We ran PBEsol on beta′-AuZn (-3.6% (001) biaxial strain) and found that its density of states N(E) averaged over approximately E_F ± 0.2 eV is 0.237 states/eV per atom, its average Fermi velocity is 15.04 10⁵ m/s and its mean in-plane stress σ_∥ (positive = tensile) is -0.112 GPa.

When TaMoCo6 (space group P-6m2, no. 187) is calculated with PBEsol, the density of states N(E) averaged over approximately E_F ± 0.2 eV is 0.981 states/eV per atom.

When FeCo2NiB4 (space group Amm2, no. 38) (-1.2% strain applied along the [001] axis) is calculated with PBEsol, the density of states N(E) averaged over approximately E_F ± 0.2 eV is 0.357 states/eV per atom, the spin polarisation near the Fermi level is 2.69 %, the largest atomic spin magnetic moment is 0.453 Bohr magnetons, the strain energy E_s is 1.530 meV atom⁻¹ and the uniaxial tensile stress (negative in compression) is -5.404 GPa.

When HfNiSi2 (space group Pmn21, no. 31) (+1.5% (001) biaxial strain) is calculated with LDA (VWN), the density of states N(E) averaged over approximately E_F ± 0.2 eV is 0.296 states/eV per atom.

We ran PBE on TiCoAgAl (space group P4mm, no. 99) (-3.6% (001) biaxial strain) and found that its density of states N(E) averaged over approximately E_F ± 0.2 eV is 0.869 states/eV per atom, its average Fermi velocity is 2.561 10⁵ m/s, its strain energy E_s is 14.74 meV atom⁻¹ and its mean in-plane stress σ_∥ (positive = tensile) is -4.927 GPa.

We ran PBE on NiRu2Al3 (space group P-3m1, no. 164) and found that its density of states N(E) averaged over approximately E_F ± 0.2 eV is 0.240 states/eV per atom, its Drude ħω_p (rms average over x, y and z) is 4.921 eV, its ab-plane unscreened plasma frequency is 5.107 eV, its Drude plasma frequency for light polarized along c is 4.526 eV, its orientationally averaged ρλ figure of merit is 14.90 10⁻¹⁶ Ω m² and its in-plane ρλ product is 14.03 10⁻¹⁶ Ω m².

We ran PBE on CSn5 (space group Imm2) (at 2 GPa) and found that its density of states N(E) averaged over approximately E_F ± 0.2 eV is 0.156 states/eV per atom.

When Al3Ni2 (space group P4/mmm, no. 123) (lattice parameters set to Fe3Ni2 values) is calculated with PBE (remark: doubtful), the density of states N(E) averaged over approximately E_F ± 0.2 eV is 0.384 states/eV per atom.

We ran vdW-DF-C09 on Cr2NbMoN4 (space group P3m1, no. 156) (ε_biax = +1.5% in the (0001) plane, all other strains zero) and found that its density of states N(E) averaged over approximately E_F ± 0.2 eV is 0.506 states/eV per atom.

When dicobalt boride (space group I4/mcm, no. 140) is calculated with LDA, the density of states N(E) averaged over approximately E_F ± 0.2 eV is 1.103 states/eV per atom, the spin polarisation near the Fermi level is -48.09 % and the largest atomic spin magnetic moment is 0.833 Bohr magnetons. In the lab, it shows an ordered moment of 0.8 μB (tetragonal CuAl2-type, for Co).

We ran PW91 on LuIn3 (space group Pm-3m, no. 221) (remark: doubtful) and found that its density of states N(E) averaged over approximately E_F ± 0.2 eV is 0.413 states/eV per atom.

When ZrVSi2 (space group Pmn21, no. 31) (strained +3.6% in shear between [001] and [010]) is calculated with LDA, the density of states N(E) averaged over approximately E_F ± 0.2 eV is 0.660 states/eV per atom, the strain energy E_s is 6.240 meV atom⁻¹ and the σ_shear is 3.780 GPa.

When Li2AuPtCd4 (space group R3m, no. 160) is calculated with PBE, the density of states N(E) averaged over approximately E_F ± 0.2 eV is 0.286 states/eV per atom.

When theta-CuGa2 is calculated with PBEsol, the density of states N(E) averaged over approximately E_F ± 0.2 eV is 0.261 states/eV per atom and the average Fermi velocity is 10.69 10⁵ m/s.

We ran PBEsol on SrCaRu2O6 (space group I-42m, no. 121) (+1% (001) biaxial strain) and found that its density of states N(E) averaged over approximately E_F ± 0.2 eV is 0.597 states/eV per atom, its spin polarisation near the Fermi level is -28.69 % and its largest atomic spin magnetic moment is 1.216 Bohr magnetons.

When KLaFeBiO6 (space group F-43m) is calculated with PW91 (remark: doubtful), the density of states N(E) averaged over approximately E_F ± 0.2 eV is 0.329 states/eV per atom and the spin polarisation near the Fermi level is -81.95 %.

We ran rVV10 on PbSiGe2 (space group P-4m2, no. 115) (remark: doubtful) and found that its density of states N(E) averaged over approximately E_F ± 0.2 eV is 0.140 states/eV per atom.

When Ga3Sb2As (space group P3m1, no. 156) (+0.75% (0001) biaxial strain) is calculated with PBE, the density of states N(E) averaged over approximately E_F ± 0.2 eV is 0.035 states/eV per atom.

When Ge3C (space group P63mc, no. 186) (+1.5% (0001) biaxial strain) is calculated with GFN1-xTB (tight binding), the density of states N(E) averaged over approximately E_F ± 0.2 eV is 0.125 states/eV per atom, the strain energy E_s is 4.387 meV atom⁻¹ and the mean in-plane stress σ_∥ (positive = tensile) is 2.435 GPa.

When W2Mo (space group P-3m1, no. 164) (ε_biax = +3% in the (0001) plane, all other strains zero) is calculated with revPBE, the density of states N(E) averaged over approximately E_F ± 0.2 eV is 0.514 states/eV per atom and the average Fermi velocity is 7.298 10⁵ m/s.

We ran optB88-vdW on AuTlSe2 (space group I-4m2, no. 119) (+1% (001) biaxial strain) and found that its density of states N(E) averaged over approximately E_F ± 0.2 eV is 0.837 states/eV per atom, its average Fermi velocity is 3.607 10⁵ m/s, its strain energy E_s is 0.292 meV atom⁻¹ and its mean in-plane stress σ_∥ (positive = tensile) is 0.150 GPa.

We ran LDA on a free-standing 2D crystal of HfSnSe2Te2 (isotropic in-plane strain of -3%) and found that its density of states N(E) averaged over approximately E_F ± 0.2 eV is 0.260 states/eV per atom.

We ran PBE on TaGe (space group F-43m, no. 216) and found that its density of states N(E) averaged over approximately E_F ± 0.2 eV is 0.829 states/eV per atom, its average Fermi velocity is 3.787 10⁵ m/s, its single-crystal elastic constant C11 is 98.54 GPa, its single-crystal elastic constant C12 is 84.59 GPa and its single-crystal elastic constant C44 is -10.99 GPa.

We ran WC on Cs (space group Im-3m) and found that its density of states N(E) averaged over approximately E_F ± 0.2 eV is 1.285 states/eV per atom and its average Fermi velocity is 5.353 10⁵ m/s.